SrCu2SiS4 (space group No. 112) | PET-OMat-S (machine-learned potential) | formation energy -0.8 eV/atom
In2AlAs2Sb (space group No. 164) | SCAN | calculated band gap 0.0 eV
RbPbRhF6 (space group No. 216), at p = 4 GPa | WC | hole mass (harmonic mean over directions) 4.986 m_e
TiPtSn (space group No. 194) | DFT (r2SCAN) | volume 18 Å³/atom [experimental value: TiPtSn (F-43m): volume = 19.48 Å³/atom (diffraction)]
K2Ge2Se5 (space group No. 14) | hybrid DFT (HSE06) | formation energy -0.8 eV/atom
Nb6Cr5Ni (space group No. 71), -1.2% axial strain in the [001] direction | r2SCAN+SOC | density of states within about 0.4 eV of the Fermi level 0.903 states/eV per atom
Na3CrBr6 (space group No. 163), using the Na3CrCl6 cell parameters | DFT-LDA | magnetic moment 0.3 μB/atom
MnFePt2Ni4 (space group No. 25) | DFT (r2SCAN) | volume 12 Å³/atom
C10H10Br6IN2P (space group No. 12) | SevenNet-0+D3(BJ) (machine-learned potential) (remark: doubtful: it relaxed to a cell whose proportions differ from the given one's by over 8%; without LO-TO splitting) | highest zone-center phonon 3204 cm-1
Rb2CuBr7 (space group No. 139) | vdW-DF-C09 | calculated smallest direct gap 0.414 eV
FePt6Pd (space group I4/mmm) | DFT (PBEsol) | volume 15 Å³/atom
Sr4In3Al (space group No. 25) | DFT-LDA | volume 32 Å³/atom